formula & space group & case & functional & V/N [Å³/atom] & measured \\
\hline
tetragonal CdSn$_3$S$_4$ & P4/mmm & - & HSE06 & 23.6 & - \\
rhombohedral CdHgTe$_2$ & R3m & - & PBEsol & 34.3 & - \\
BaZnBO3F & P-6 & +3% biaxial strain in the (11-20) plane & PBEsol & 13.9 & unstrained BaZnBO3F (P-6): volume = 13.59 Å³/atom (diffraction) \\
tetragonal Ti$_2$WPd & P4/mmm & - & HSE06 & 15.7 & - \\
Rb2TeS2 & Cmc21 & +3% biaxial strain in the (001) plane & LDA & 30.5 & - \\
Ba2CdC3N6 & C2/m & - & BEEF-vdW & 18.2 & - \\
tetragonal InO & I4/mmm & under an applied pressure of 2 GPa & WC & 17.7 & - \\
tetragonal Cs$_2$CdCl$_2$Br$_2$ & I4/mmm & - & r2SCAN & 36.0 & - \\
orthorhombic La$_2$In$_3$AgS$_8$ & Imm2 & - & LDA & 24.6 & - \\
monoclinic Ag$_2$Tl & Cm & - & r2SCAN & 21.1 & - \\
monoclinic ZrTiSe$_3$S$_3$ & Pm & - & r2SCAN+D3(BJ) & 21.1 & - \\
Ta5Co & Cmmm & - & HSEsol & 16.6 & - \\